{"compound": "GaAl4BP6", "space_group": "Cm", "method": "DFT-PBEsol", "remark": "doubtful", "mean electronic relative permittivity": 9.511, "long-wavelength refractive index (mean over directions)": 3.084}
{"compound": "Mn2CSb", "space_group": "P63/mmc", "method": "DFT-HSE06", "net magnetic moment [μB/atom]": 2.0}
{"compound": "SrIrRhSe6", "space_group": "P312", "method": "DFT-r2SCAN", "elastic constant C33 [GPa]": 72.48, "elastic constant C44 [GPa]": 22.73, "Poisson's ratio (Hill average)": 0.360, "longitudinal speed of sound in a polycrystal [km/s]": 3.885, "transverse speed of sound in a polycrystal [km/s]": 1.815, "elastic Debye temperature [K]": 211.6}
{"compound": "Fe6SiGe2", "space_group": "#189", "method": "DFT-PBEsol", "elastic constant C13 [GPa]": 172.4, "elastic constant C33 [GPa]": 192.8, "elastic constant C44 [GPa]": 98.12, "largest spin moment on one atom [μB]": 2.284, "Poisson's ratio (Hill average)": 0.347, "longitudinal speed of sound in a polycrystal [km/s]": 5.947}
{"compound": "NaBaAs", "space_group": "#194", "method": "optPBE-vdW", "volume [Å³/atom]": 31}
{"compound": "CdN6", "space_group": "#5", "system": "+2.4% uniaxial deformation along [100], cell otherwise fixed", "method": "DFT-HSE06", "calculated band gap [eV]": 3.5}
{"compound": "HfTaNiSi3", "space_group": "#38", "method": "DFT (LDA)", "formation energy [eV/atom]": -0.5}
{"compound": "Mg3ZnIn2", "space_group": "P4/mmm", "method": "PET-OMat-S (machine-learned potential)", "remark": "doubtful: it relaxed to a cell whose proportions differ from the given one's by over 8%; without LO-TO splitting", "highest zone-center phonon frequency [cm-1]": 194}
{"compound": "K2MgCdP2", "space_group": "#115", "method": "rMGGAC", "remark": "doubtful", "hole mass (harmonic mean over directions) [m_e]": 0.694}
{"compound": "CoN", "space_group": "#216", "method": "MN12-L", "density of states within about 0.2 eV of the Fermi level [states/eV per atom]": 0.771, "mean Fermi velocity [10⁵ m/s]": 4.553}
{"compound": "ZrNbGe2Sb2", "space_group": "#99", "system": "-2% (001) biaxial strain", "method": "DFT-HSE06", "volume [Å³/atom]": 19}
{"compound": "Ir2In3", "space_group": "#164", "method": "PET-OMat-S (machine-learned potential)", "formation energy [eV/atom]": -0.1}
{"compound": "Sn2Pb3Si3", "space_group": "#35", "system": "+1% (001) biaxial strain", "method": "PET-MAD-S 1.6 (machine-learned potential)", "remark": "without LO-TO splitting", "highest zone-center phonon frequency [cm-1]": 388}
{"compound": "MgS", "space_group": "F-43m", "method": "AM05", "volume [Å³/atom]": 23, "experiment": "MgS (Fm-3m): volume = 17.61 Å³/atom (diffraction)"}
{"compound": "IrMnTe4", "space_group": "#10", "method": "N12", "density of states within about 0.2 eV of the Fermi level [states/eV per atom]": 0.541, "spin polarisation near the Fermi level [%]": -9.80, "largest spin moment on one atom [μB]": 3.005}
{"compound": "BiTeF", "space_group": "#186", "method": "DFT (LDA)", "mean electron effective mass [m_e]": 0.25}
{"compound": "MgGa2GeO6", "space_group": "#146", "method": "DD-r2SCANH", "calculated smallest direct gap [eV]": 6.501}
{"compound": "Ta2Mn3Si", "space_group": "#166", "method": "DFT (LDA)", "density of states within about 0.2 eV of the Fermi level [states/eV per atom]": 1.101, "spin polarisation near the Fermi level [%]": 46.79, "largest spin moment on one atom [μB]": 0.899}
{"compound": "CaCdV2O7", "space_group": "C2", "method": "DFT-PBEsol", "transverse speed of sound in a polycrystal [km/s]": 2.703, "elastic Debye temperature [K]": 372.4}
{"compound": "YNi2B2", "space_group": "#15", "method": "DFT-r2SCAN", "density of states within about 0.2 eV of the Fermi level [states/eV per atom]": 0.433}
{"compound": "LaLuNSeF", "space_group": "C2/m", "method": "DFT-r2SCAN", "volume [Å³/atom]": 20}
{"compound": "HfNbN2", "space_group": "#164", "method": "DFT-r2SCAN", "calculated band gap [eV]": 0.0}
{"compound": "InAl4N5", "space_group": "R-3m", "method": "DFT-PBEsol", "formation energy [eV/atom]": -1.0}
{"compound": "SrMg3S4", "space_group": "Cmmm", "method": "MACE-MPA-0 (machine-learned potential)", "volume [Å³/atom]": 20}